Simulation summary

Task: estimate the r2SCAN result for YSc$_{2}$Mg$_{12}$Si (P2$_{1}$/m, no. 11).
Answer: volume 23.2 Å³/atom

Q: What does r2SCAN give for Ga$_{7}$As$_{3}$O$_{18}$ (P$\bar{1}$, no. 2)?
A: The volume is 10.1 Å³/atom.

In the lab, CuAl (C2/m) shows a volume of 14.03 Å³/atom (diffraction).
Q: What does r2SCAN give for CuAl (Pmma, no. 51)?
A: The volume is 12.9 Å³/atom.

Q: What does r2SCAN give for Ti3Si5Sb (Pmmn)?
A: The volume is 15.4 Å³/atom.

Q: What does r2SCAN+rVV10 give for K$_{3}$Na$_{3}$Bi$_{7}$Te$_{14}$ (R$\bar{3}$, no. 148)?
A: The volume is 35.1 Å³/atom.

Task: estimate the r2SCAN result for BaCu (P6$_{3}$/mmc, no. 194).
Answer: volume 35.9 Å³/atom

Task: estimate the r2SCAN+rVV10 result for HgAu$_{2}$O(CO$_{3}$) (P1, no. 1).
Answer: volume 15.7 Å³/atom

Task: estimate the r2SCAN+rVV10 result for CdBeTe2 (Cc).
Answer: volume 27.8 Å³/atom